Computed values

vdW-DF-C09 predicts that CrWGe$_{2}$Si$_{2}$ (Amm2) has a calculated band gap E$_{g}$ of 0.0 eV. HSE06@PBE predicts that a (010)-oriented TeO$_{2}$ surface (P2$_{1}$2$_{1}$2$_{1}$) (9.9 Å thin film) has a calculated band gap E$_{g}$ of 4.1 eV. In experiments on bulk TeO2 (α, P41212), the optical gap is 3.75 eV. r2SCAN predicts that a neutral Ca vacancy in C15 CaIr2 (Fd-3m) (24-atom cell, Ca-rich) (remark: doubtful: it includes the strain energy of another functional's geometry) has a defect formation enthalpy ΔH$_{f}$ of 3.7 eV. MACE-MPA-0 (machine-learned potential) predicts that ZnSiS$_{3}$ (Cc) has an enthalpy of formation of -0.7 eV atom⁻¹. BLYP predicts that PbSiGe2 (Cm) has an average DOS within approximately ±0.4 eV of the Fermi level of 0.120 states/eV per atom. LDA gives Sn$_{3}$Ge$_{3}$Se$_{2}$STe$_{3}$ (Cm) an average volume per atom of 26 Å³/atom. PBE gives As substituting for S (4-fold site) in Ag5PS4Cl2 (Amm2) (1 in 12) (remark: doubtful) a M$_{tot}$ per cell of 0.496 Bohr magnetons and a largest on-site spin moment of 0.164 Bohr magnetons. PBEsol predicts that a (10-10)-oriented W$_{2}$Nb surface (P-3m1) (7.8 Å thin film) has an E$_{vac}$ − E$_{F}$ of 4.4 eV. PBEsol predicts that the point defect $\mathrm{O_{i}}^{0}$ in MoSi2-type CuHf$_{2}$ (27-atom cell, Hf-rich growth conditions) has a defect formation enthalpy ΔH$_{f}$ of -4.4 eV. PBEsol gives CuO (P42/mmc) an average DOS within approximately ±0.2 eV of the Fermi level of 0.547 states/eV per atom and an avg. Fermi velocity v$_{F}$ of 3.054 10⁵ m/s. PBEsol predicts that the point defect $\mathrm{V_{Sn}}^{0}$ (site 2 of 2) in Sn$_{3}$SiO$_{8}$ (C2/m) (36 atoms per supercell) has a M$_{tot}$ per cell of 3.95 Bohr magnetons and a largest on-site spin moment of 0.603 Bohr magnetons. r²SCAN+D3(BJ) gives In4Se3S (Cm) an enthalpy of formation of -0.7 eV atom⁻¹. PBE predicts that a (10-10)-oriented 2H-SiC surface (film thickness: 5.3 Å, termination: H) has an electron affinity χ of 1.7 eV. rigid-ion Morse (force field) gives MgSiO3 (C2/m) (remark: without LO-TO splitting) a highest phonon wavenumber at q = 0 (without LO–TO splitting) of 983 cm^-1. In experiments on MgSiO3 (R-3), the highest zone-centre phonon is 802 cm⁻¹ (powder, 293 K, Raman spectroscopy). PBE gives the (10-10) surface of MgZnO2 (R-3m) (4.4 Å film) an electron affinity χ of 3.3 eV. PBEsol predicts that a nanosheet of ZrHf$_{2}$SeS$_{5}$ has an enthalpy of formation of -1.5 eV atom⁻¹.